First-principles data

crystal, space group, system, functional, result, lab value
Sc3CuAl3Ge2, "P-62m, No. 189", -, PBEsol, "softest optical mode frequency at q = 0 (negative if unstable) 140.0 1/cm; ρab (phonon-limited, 300 K) 28.17 μΩ-cm; c-axis ρe-ph at 300 K 43.67 μΩ-cm; e-ph coupling constant 0.351; electron mean free path at 300 K 5.891 nm", -
Ga3P2As, "P3m1, No. 156", "biaxial ε∥ = -1.5%, (0001) plane", PBEsol on HSE06 bands + SOC, "mean mobility of electrons over crystal directions at 300 K 238.2 cm²/(V s); average in-plane electron mobility at 300 K (strain plane) 202.0 cm²/(V s); 300 K electron mobility, perpendicular to the plane of strain 310.7 cm²/(V s); hole mobility at 300 K averaged over x, y and z 518.6 cm²/(V s); in-plane averaged hole mobility μh (strained plane, T = 300 K) 717.7 cm²/(V s); hole mobility μh normal to the plane of strain at 300 K 120.5 cm²/(V s)", -
PtNO2F6, "Cmmm, No. 65", under 3 GPa, r²SCAN+D3(BJ), net magnetic moment μ 0.10 Bohr magnetons per atom, -
HfTa2Nb3C6, "P4/mmm, No. 123", -, PBEsol, bulk modulus K 316 GPa, -
1:2 ordered perovskite Ba3CaTa2O9, -, -, r²SCANh, calculated band gap Eg 4.72 eV, -
CaMgAg4Se8, "I-4, No. 82", -, HSE06, calculated band gap Eg 0.00 eV, -
Ba2Zn2SiPb, P-6m2, +0.75% shear strain between [1-100] and [11-20], PET-OMat-S (machine-learned potential), softest optical mode frequency at q = 0 (negative if unstable) 15.79 1/cm, -
RuCoNiAl3, "P4mm, No. 99", "biaxial ε∥ = +2%, (110) plane", r2SCAN, cell volume per atom 12.5 Å³/atom, -
HfMnGe, "P-62m, No. 189", -, r2SCAN, density 10.23 g/cm^3; average distance from each atom to its closest neighbor 2.622 angstrom; cell length c 3.774 angstrom; average distance from Hf to its 15 nearest neighbors 3.084 angstrom, "a = 6.699, c = 3.803 Å"
Ca3Pd2Au, P4/mmm, -, r2SCAN, electronic DOS in a window of about ±0.2 eV centered on the Fermi energy 0.377 states/eV per atom, -
RbCdYF6, P312, -, HSE06, calculated band gap Eg 7.24 eV, -
In2Al5As4Bi3, "R3m, No. 160", -0.8% [1-100] uniaxial strain, PBEsol, softest optical mode frequency at q = 0 (negative if unstable) 15.76 1/cm, -
cinnabar HgTe, -, -, PET-OMAD-S (machine-learned potential), cell volume per atom 29.9 Å³/atom, HgTe (F-43m): volume 33.70 Å³/atom (diffraction)
Mg2Au2Ga, "C2/m, No. 12", -, SG4, electronic DOS in a window of about ±0.4 eV centered on the Fermi energy 0.283 states/eV per atom, -
SrBr2, "Fm-3m, No. 225", constrained to the BaBr2 lattice, TASK, calculated minimum direct band gap 6.955 eV, -
ordered CoSbTe0.25Se0.75, "R3, No. 146", -, PBEsol, electron band mass 2.44 m_0, -